DFT results

- InGaN₂ (space group P3m1), P3m1 ordering, 25% unlike pairs: HSE06@PBE calculated bandgap energy 1.35 eV [measured: In0.5Ga0.5N (alloy, wurtzite, P63mc): band gap 1.75 eV (film, 295 K, optical absorption)]
- CoNiCu (space group Imm2), +3.6% shear strain between [010] and [100]: GGA-PBE calculated bandgap energy 0.00 eV
- Nb₂VN₃ (space group P6̄m2), +2.4% biaxial strain parallel to (0001): LDA calculated bandgap energy 0.00 eV
- L1₀-ordered AuAg: vdW-DF-C09 calculated bandgap energy 0.00 eV
- SnPbBr₄ (space group P2/m), shear strain of +5.4% between the [010] and [001] directions: rev-vdW-DF2 calculated bandgap energy 1.91 eV
- Hf2ZrNbO8 (space group Pmm2), +1.5% uniaxial strain along [100]: LDA calculated bandgap energy 0.00 eV
- Ta₃SnS₆ (space group P6₃/mcm), +2% equibiaxial strain in (112̄0), other strain components zero: GGA-PBE calculated bandgap energy 0.00 eV
- AlSb (aluminium antimonide): PBE+SOC calculated bandgap energy 1.03 eV [measured: band gap 1.6 eV (300 K)]
- SiCO₄ (space group P2): PBEsol+D3(BJ) calculated bandgap energy 6.47 eV
- Sc₆CoTe₂ (space group P6̄2m): r²SCAN calculated bandgap energy 0.00 eV
- BaRu₂P₂ (space group I4/mmm): LAK calculated bandgap energy 0.00 eV
- HfSnSi4Ge6 (space group C222): HSEsol (remark: doubtful: the step to a band edge, which was taken from another method's bands, may not hold here) calculated bandgap energy 0.67 eV